Y2Sc2O (P4/mmm), at 8 GPa / DFT (r2SCAN) / volume: 20 Å³/atom
Ba3IrO6 (barium iridium oxide) (No. 12), (010) plane strained biaxially by -2.4% / DFT (r2SCAN) / volume: 16 Å³/atom
C2H6Hg (P21/c), at 1 GPa / PBEsol+D3(BJ) / hole mass (harmonic mean over directions): 1.467 m_e
MgCd2Zn3Te6 (magnesium cadmium zinc telluride) (No. 8) / r2SCANh / calculated smallest direct gap: 1.950 eV
SrCa2Ga4O9 (strontium calcium gallium oxide) (No. 155), lattice parameters set to SrCa2In4O9 values / hybrid DFT (HSE06) / calculated smallest direct gap: 2.614 eV
C8H6Br4 (No. 2) / rVV10 / volume: 14 Å³/atom; vs experiment: volume 14.70 Å³/atom (100 K, diffraction)
C10H12Cl2CuN4O2 (No. 2) / DFT-PBEsol / largest spin moment on one atom: 0.541 μB
In5LiS4Se4 (No. 111), [110] axis strained by +2%, remaining dimensions unchanged / evGW0@r2SCAN / calculated band gap: 2.3 eV
Sc3CoGa3Ge2 (P-62m) / MACE-MPA-0 (machine-learned potential) / energy of formation: -0.7 eV/atom
CsPbInCl6 (cesium lead indium chloride) (No. 149) / DFT-PBEsol / mean electron mass: 1.17 m_e
In6WO12 (indium tungsten oxide) (No. 148) / MS2 / calculated band gap: 2.3 eV
Pd3InSn2 intermetallic (No. 99) / SCAN+rVV10 / calculated band gap: 0.0 eV